When Sn substituting for Ga (next to 8 Ga and 4 Mn) in Mn2Ga3 (space group P4/m) (1 in 18) is calculated with DFT-r2SCAN, the a is 6.171 Å, the unit cell dimension c is 3.885 Å, the average bond length at the dopant site (12 nearest neighbors) is 2.835 Å and the ΔV/V (per-atom volumes) is 3.836 %.
We ran BEEF-vdW on the (010) surface of PbCdOCl2 (space group P21/c) (6.0 Å film) and found that its calculated minimum vertical band gap is 3.621 eV.
We ran HSE03 on a neutral Au vacancy in MgScAu2 (space group P63/mmc) (32-atom cell) and found that its near-Fermi-level density of states (DOS, window half-width ≈ 0.4 eV) is 0.486 states/eV per atom.
When Mn2CoBi3S6 (space group C2/m) is calculated with DFT-PBEsol, the calculated band-gap energy is 0.00 eV.
When P substituting for S (site 1 of 2) in HgZnS2 (space group Pna21) (1 in 16) is calculated with DFT-PBEsol, the energy of substitution is 1.89 eV.
We ran DFT-HSE06 on a neutral Se vacancy (site 1 of 4) in W3SnS4Se4 (space group Pm) (24-atom cell, from the pure elements) (remark: doubtful: it includes the strain energy of another functional's geometry) and found that its defect formation energy is 0.73 eV.
When orthorhombic-I ZrO2 (space group Pbca) is calculated with DFT-r2SCAN, the cell volume per atom is 11.3 Å3/atom. As measured, ZrO2 (P21/c) has a volume of 11.70 Å³/atom (diffraction).
When RhPtPdSn (space group #47) is calculated with BLYP, the near-Fermi-level density of states (DOS, window half-width ≈ 0.4 eV) is 0.798 states/eV per atom.